First-principles data

Crystal, Symmetry, System, Method, Remark, Result, expt.
W4CoAg, R-3m, -, PET-OMat-S (machine-learned potential), -, atomic volume 16.4 A^3/atom, -
wurtzite GaAs, P63mc, -, DFT-PBE, without LO-TO splitting, maximum zone-center phonon frequency (no LO-TO splitting) 253 1/cm, "GaAs (P63mc): highest zone-centre phonon 267 cm⁻¹ (nanostructure, Raman scattering at room temperature)"
ordered In0.5Al0.5N, "Pmn21, no. 31", -, DFT-PBEsol, -, a-axis length 3.296 Å; b-axis lattice constant 5.844 Å; c-axis lattice parameter 5.289 Å; crystallographic density D_x 5.536 g/cm³; average nearest-neighbor distance 1.948 Å, -
hcp Cd, "P63/mmc, no. 194", -1% biaxial strain parallel to (0001), AM05, doubtful, average DOS within approximately ±0.2 eV of the Fermi level 0.204 states/eV per atom, -
tetragonal WSi2, "I4/mmm, no. 139", -1.5% biaxial strain parallel to (001), DFT-PBEsol, -, a-axis length 3.156 Å; c-axis lattice parameter 7.867 Å; crystallographic density D_x 10.17 g/cm³; average nearest-neighbor distance 2.586 Å; shortest center-to-vertex distance in the W coordination polyhedron 2.586 Å; distance from tungsten to the furthest atom in its first coordination sphere 2.627 Å, "unstrained WSi2 (C11b, I4/mmm): density 9870 kg/m³; unstrained WSi2 (tetragonal, I4/mmm): a = 3.212, c = 7.88 Å"
rocksalt YAs, -, -, PBE+SOC, -, average DOS within approximately ±0.2 eV of the Fermi level 0.110 states/eV per atom, -
WMo2VTe8, Pm, -, DFT (LDA), -, average DOS within approximately ±0.4 eV of the Fermi level 0.369 states/eV per atom, -
LiTaF3, "R-3, no. 148", using the LiVF3 cell parameters, DFT-PBE, doubtful: the gap is so narrow that the bands may be crossed or inverted, computed band gap E_g 0.12 eV, -
LiMg6InO8, P4/mmm, -, PET-OMat-S+D3(BJ) (machine-learned potential), -, second-order elastic constant C44 114.2 GPa; polycrystalline Poisson's ratio ν (Hill average) 0.226; longitudinal wave speed c_L in a polycrystal 8.357 km/s; S-wave velocity of the polycrystalline material 4.975 km/s; θ_D from elastic constants 766.4 K, -
SnSi5C6, "P3m1, no. 156", under 6 GPa pressure, PW91, -, computed direct band gap 2.341 eV, -
TiO2, "P6222, no. 180", +2% biaxial strain parallel to (10-10), GLLB-SC, doubtful, harmonic average of the effective mass of holes over crystal directions 1.997 m_0, "unstrained TiO2 (anatase, I41/amd): hole mass 0.8 m_e"
B6P, "R-3m, no. 166", +1% biaxial strain parallel to (10-10), HSE06@PBE, "doubtful: the step to a band edge, which was taken from another method's bands, may not hold here", computed direct band gap 3.498 eV, -